formula & space group & case & expt. & theory & remark & result \\
\hline
tetragonal perovskite SrRuO$_{3}$ & I4/mcm & +2.4% uniaxial strain along [100], other dimensions held & unstrained SrRuO3 (Pnma): ordered moment 1.4 μB (for Ru, neutron powder diffraction) & PBEsol & - & density of states within about 0.2 eV of the Fermi level 0.562 states/eV per atom; spin polarisation near the Fermi level -21.64 %; largest spin moment on one atom 1.113 μB; energy relative to the unstrained cell 5.314 meV/atom; uniaxial stress, positive in tension 6.221 GPa \\
WNbCo$_{6}$ & P$\bar{6}$m2 & - & - & PBE & - & density of states within about 0.2 eV of the Fermi level 0.854 states/eV per atom; spin polarisation near the Fermi level 10.67 %; largest spin moment on one atom 0.392 μB \\
SnSSe & P$\bar{6}$m2 & on the lattice of MoSSe & - & r²SCAN & - & density of states within about 0.2 eV of the Fermi level 0.389 states/eV per atom \\
HfW$_{3}$Si$_{3}$Ge & Pm & - & - & r²SCAN & - & density of states within about 0.2 eV of the Fermi level 0.388 states/eV per atom \\
MnFe$_{2}$ & P$\bar{3}$m1 & +1.5% biaxial strain in the (10-10) plane, other dimensions held & - & revTPSS & - & density of states within about 0.2 eV of the Fermi level 1.054 states/eV per atom; mean Fermi velocity 3.046 10⁵ m/s; spin polarisation near the Fermi level 52.09 %; largest spin moment on one atom 2.133 μB \\
LaFeO$_{3}$ & Pm$\bar{3}$m & at 3 GPa & LaFeO3 (Pnma) at ambient pressure: ordered moment 4.4 μB (for Fe, 110 K, neutron powder diffraction) & PBE & - & density of states within about 0.2 eV of the Fermi level 0.487 states/eV per atom; spin polarisation near the Fermi level -66.01 %; largest spin moment on one atom 2.363 μB \\
Sn5Si3 & P1 & -2.4% biaxial strain in the (001) plane & - & PBE & - & density of states within about 0.2 eV of the Fermi level 0.293 states/eV per atom \\
GdFe$_{2}$Ge$_{2}$ & I4/mmm & - & - & r²SCAN & - & density of states within about 0.2 eV of the Fermi level 0.692 states/eV per atom; largest spin moment on one atom 6.847 μB \\
cubic CoZrF$_{6}$ & - & - & - & r²SCAN & not the ground state & density of states within about 0.2 eV of the Fermi level 0.911 states/eV per atom; spin polarisation near the Fermi level -100 %; largest spin moment on one atom 2.778 μB \\
MnRh & Pm$\bar{3}$m & - & MnRh (tetragonal CuAu (L1_0) type, P4/mmm): ordered moment 2.3 μB (for Mn, 77 K, neutron diffraction) & r²SCAN & - & density of states within about 0.2 eV of the Fermi level 0.835 states/eV per atom; mean Fermi velocity 4.005 10⁵ m/s; spin polarisation near the Fermi level 67.47 %; largest spin moment on one atom 3.720 μB \\
TiPdZn$_{2}$ & P4/mmm & +1.6% biaxial strain in the (100) plane, other dimensions held & - & PBEsol & - & density of states within about 0.2 eV of the Fermi level 0.845 states/eV per atom; mean Fermi velocity 3.381 10⁵ m/s; energy relative to the unstrained cell 5.827 meV/atom; mean in-plane stress, positive in tension 4.251 GPa \\
B$_{2}$NP & P$\bar{3}$m1 & - & - & LDA (VWN) & - & density of states within about 0.2 eV of the Fermi level 0.288 states/eV per atom; mean Fermi velocity 9.628 10⁵ m/s \\